{"compound": "B2 HfRu", "space_group": "Pm-3m", "system": "(110) surface, 13.6 Å film", "method": "PBEsol+SOC", "E_vac − EF [eV]": 4.34}
{"compound": "RhAl", "system": "(110) film, ~8 Å thick, outermost Al replaced by Fe", "method": "DFT-LDA", "E_vac − EF [eV]": 4.87}
{"compound": "PdNiGeSi(110) surface", "space_group": "Pmm2", "system": "slab thickness = 4.6 Å", "method": "r²SCAN", "E_vac − EF [eV]": 4.74}
{"compound": "WMo2(110) surface", "space_group": "I4/mmm", "system": "slab thickness = 4.4 Å", "method": "r²SCAN", "E_vac − EF [eV]": 4.49}
{"compound": "LaIrGe3(100) surface", "space_group": "I4mm", "system": "slab thickness = 8.9 Å", "method": "r²SCAN", "E_vac − EF [eV]": 4.20}
{"compound": "SiTe2", "system": "In replacing Si in a sheet, x_In = 25%", "method": "DFT-LDA", "remark": "doubtful", "E_vac − EF [eV]": 5.03}
{"compound": "SiWO4(100) surface", "space_group": "Cmmm", "system": "slab thickness = 9.5 Å", "method": "GGA-PBE", "E_vac − EF [eV]": 5.34}
{"compound": "Ti2CN(11-20) surface", "space_group": "R-3m", "system": "slab thickness = 4.5 Å", "method": "DFT-LDA", "E_vac − EF [eV]": 4.12}
{"compound": "WTiC2(10-10) surface", "space_group": "R-3m", "system": "slab thickness = 5.3 Å", "method": "r²SCAN", "E_vac − EF [eV]": 4.45}
{"compound": "C", "system": "sheet", "method": "RPBE", "E_vac − EF [eV]": 4.17}
{"compound": "HfSeTe", "system": "I replacing Te in a sheet, x_I = 25%", "method": "GGA-PBEsol", "remark": "doubtful", "E_vac − EF [eV]": 4.44}
{"compound": "MnNbAs2(10-10) surface", "space_group": "P-3m1", "system": "slab thickness = 6.2 Å", "method": "GGA-PBE", "E_vac − EF [eV]": 4.76}
{"compound": "ZrTiGeSi3(100) surface", "space_group": "C2", "system": "slab thickness = 8.7 Å", "method": "r²SCAN", "E_vac − EF [eV]": 4.06}
{"compound": "TaSe2", "space_group": "P63/mmc", "system": "sheet, thickness of 2 layers", "observed": "TaSe2 (P63/mmc): work function 5.5 eV (film, 4 layers, in-situ ultraviolet photoemission)", "method": "r²SCAN", "E_vac − EF [eV]": 5.53}
{"compound": "NbAsP(100) surface", "space_group": "C2/m", "system": "slab thickness = 16.1 Å", "method": "PW91", "E_vac − EF [eV]": 4.70}
{"compound": "Re2AlB2(110) surface", "space_group": "Cmmm", "system": "slab thickness = 5.8 Å", "method": "GGA-PBE", "E_vac − EF [eV]": 4.81}
{"compound": "Fe2CoNi(100) surface", "space_group": "Imm2", "system": "slab thickness = 4.9 Å", "method": "r²SCAN", "E_vac − EF [eV]": 4.24}
{"compound": "WCrN2(110) surface", "space_group": "I4mm", "system": "slab thickness = 5.9 Å", "method": "GGA-PBE", "remark": "doubtful", "E_vac − EF [eV]": 4.12}
{"compound": "hcp Co(10-10) surface", "system": "slab thickness = 8.6 Å", "observed": "Co (P63/mmc): work function 5 eV (UPS)", "method": "GGA-PBEsol", "E_vac − EF [eV]": 3.84}
{"compound": "TiTa2", "space_group": "P-3m1", "system": "(0001) surface, 5.7 Å film", "method": "GGA-PBEsol", "E_vac − EF [eV]": 3.90}
{"compound": "body-centered cubic Mo(111) surface", "system": "slab thickness = 3.6 Å", "observed": "work function 4.36 eV (bcc, single crystal, (111) face)", "method": "GGA-PBE", "E_vac − EF [eV]": 4.08}
{"compound": "HfTe5", "space_group": "Cmcm", "system": "sheet, 1 ML", "method": "PBE+D3(BJ)", "E_vac − EF [eV]": 4.32}
{"compound": "GeIn2Te4", "space_group": "R-3m", "system": "sheet, 2 layers", "method": "DFT-LDA", "E_vac − EF [eV]": 5.36}
{"compound": "FeB(001) surface", "space_group": "Pnma", "system": "slab thickness = 5.9 Å", "observed": "FeB (Pnma): work function 3.6 eV", "method": "GGA-PBEsol", "E_vac − EF [eV]": 4.83}